Mg2BeTe2Se (#8) by DFT (PBEsol) -> density ρ 4.006 g cm⁻³, mean nearest-neighbor separation 2.515 Å, cell parameter a 22.45 Å, b-axis length 4.210 Å, lattice constant c 7.263 Å, conventional unit cell angle β 108.8 °
Bi2CuS3F (#11) by DFT (PBEsol) -> density ρ 7.234 g cm⁻³, mean nearest-neighbor separation 2.446 Å, cell parameter a 7.329 Å, b-axis length 3.891 Å, lattice constant c 10.03 Å, conventional unit cell angle β 106.7 °
PdCaCl4 (#140) by hybrid DFT (HSE06) -> density ρ 3.372 g cm⁻³, mean nearest-neighbor separation 2.413 Å, cell parameter a 6.783 Å, lattice constant c 12.35 Å, ⟨dNN⟩ (Pd site, 4-fold coordination) 2.314 Å
LuSF (#129) by hybrid DFT (HSE06) -> density ρ 8.095 g cm⁻³, mean nearest-neighbor separation 2.527 Å, cell parameter a 3.699 Å, lattice constant c 6.777 Å, ⟨dNN⟩ (Lu site, 4-fold coordination) 2.413 Å; vs observed: a = 3.694, c = 6.808 Å (293 K, powder X-ray diffraction); LuSF (hexagonal β, P63/mmc): density 6.73 g/cm³ (X-ray density)
PbSnMgTe3 (Imm2) by DFT (r2SCAN) -> density ρ 6.460 g cm⁻³, mean nearest-neighbor separation 3.057 Å, cell parameter a 4.434 Å, b-axis length 6.363 Å, lattice constant c 13.36 Å, ⟨dNN⟩ (Mg site, 6-fold coordination) 3.059 Å
SnHg3S4 (#221) by DFT (PBEsol) -> density ρ 8.387 g cm⁻³, mean nearest-neighbor separation 2.759 Å, cell parameter a 5.518 Å, ⟨dNN⟩ (Hg site, 6-fold coordination) 2.759 Å
InNiPdMg (#216) by DFT (r2SCAN) -> density ρ 8.110 g cm⁻³, mean nearest-neighbor separation 2.725 Å, cell parameter a 6.293 Å, ⟨dNN⟩ (Pd site, 8-fold coordination) 2.725 Å
Al4Si2SeS (#39) by hybrid DFT (HSE06) -> density ρ 2.536 g cm⁻³, mean nearest-neighbor separation 2.395 Å, cell parameter a 7.984 Å, b-axis length 8.012 Å, lattice constant c 11.27 Å
TaZrMg2N4 (#65) by DFT (r2SCAN) -> density ρ 7.327 g cm⁻³, mean nearest-neighbor separation 2.147 Å
Pt2CuPbO6 (#65) by DFT (r2SCAN) -> density ρ 10.23 g cm⁻³, mean nearest-neighbor separation 2.034 Å, cell parameter a 7.302 Å, b-axis length 10.49 Å, lattice constant c 3.208 Å, ⟨dNN⟩ (Cu site, 4-fold coordination) 1.988 Å
C6H28N6S6Pb2 (P-1) by DFT (PBEsol) -> density ρ 2.449 g cm⁻³, mean nearest-neighbor separation 1.285 Å, cell parameter a 8.953 Å, b-axis length 10.69 Å, lattice constant c 12.17 Å, ⟨dNN⟩ (Pb site, 4-fold coordination) 2.505 Å
Ga5BP4Sb2 (#156) by DFT (r2SCAN) -> density ρ 4.689 g cm⁻³, mean nearest-neighbor separation 2.361 Å, cell parameter a 3.901 Å, lattice constant c 19.53 Å, ⟨dNN⟩ (B site, 4-fold coordination) 2.311 Å
Ni6Pd (#166) by DFT (r2SCAN) -> density ρ 9.598 g cm⁻³, mean nearest-neighbor separation 2.458 Å, cell parameter a 2.537 Å, lattice constant c 42.69 Å, ⟨dNN⟩ (Pd site, 12-fold coordination) 2.592 Å
ZrSiC2 (#186) by DFT (PBEsol) -> density ρ 4.531 g cm⁻³, mean nearest-neighbor separation 1.971 Å, cell parameter a 3.286 Å, lattice constant c 11.23 Å, ⟨dNN⟩ (Zr site, 4-fold coordination) 2.143 Å
Zn3GeO4 (#1) by DFT (r2SCAN) -> density ρ 4.924 g cm⁻³, mean nearest-neighbor separation 1.840 Å, cell parameter a 4.955 Å, b-axis length 4.966 Å, lattice constant c 5.196 Å
Co8AgNiPt2 (#10) by DFT (PBEsol) -> density ρ 12.01 g cm⁻³, mean nearest-neighbor separation 2.456 Å, cell parameter a 5.148 Å, b-axis length 3.566 Å, lattice constant c 8.144 Å, conventional unit cell angle β 108.0 °